DFT results

## Tl2Se3 (C2/c)
r²SCAN results
volume per atom: 29 Å³/atom

## Co2Fe5 (R-3m)
r²SCAN results
volume per atom: 12 Å³/atom

## Au8GeS6 (Pna21)
r²SCAN results
volume per atom: 23 Å³/atom

## Li6Cd3Tl (P21/m)
r²SCAN results
volume per atom: 18 Å³/atom

## WNa3N3 (Cc)
r²SCAN results
volume per atom: 15 Å³/atom
lab value: volume 15.37 Å³/atom (293 K, diffraction)

## CdCs (P-1)
r²SCAN+rVV10 results
volume per atom: 46 Å³/atom

## LaRb2Cl5 (Pnma)
r²SCAN results
volume per atom: 31 Å³/atom

## BiSbTe (Pnma)
HSE06 results
volume per atom: 34 Å³/atom

## WBi2O6 (Pca21)
r²SCANh results
volume per atom: 14 Å³/atom
lab value: volume 13.53 Å³/atom (296 K, diffraction)

## ZrCu2Sr2S5 (C2/m)
r²SCAN+rVV10 results
volume per atom: 20 Å³/atom

## NiPdGe2 (P21/m)
r²SCAN results
volume per atom: 15 Å³/atom

## Cu4Mg8Ca (I4/mmm)
r²SCAN results
volume per atom: 19 Å³/atom

## TaSmNaKO5 (P4/nmm)
r²SCAN results
volume per atom: 15 Å³/atom

## SnLa2Te (R-3m)
r²SCAN results
volume per atom: 36 Å³/atom

## CdCuAgSiSe4 (I-4)
r²SCAN results
volume per atom: 24 Å³/atom

## infinite-layer CuBaO2
r²SCAN+U results
volume per atom: 15 Å³/atom

## In3SbTe2 (P-3m1)
r²SCAN+rVV10 results
volume per atom: 29 Å³/atom

## CrScO3 (R3c)
r²SCAN results
volume per atom: 11 Å³/atom

## Ti2Zr3Pb5O15 (Cm)
r²SCANh results
volume per atom: 14 Å³/atom

## AlZnCuTe3 (Cm)
r²SCAN+rVV10 results
volume per atom: 27 Å³/atom

## ReNbSi (Ima2)
r²SCAN results
volume per atom: 15 Å³/atom

## Zn3PtSr2 (Fmmm)
r²SCAN results
volume per atom: 24 Å³/atom

## Sc2HfN2 (Immm)
r²SCAN results
volume per atom: 14 Å³/atom

## CdNaSbS3 (C2/c)
r²SCAN results
volume per atom: 24 Å³/atom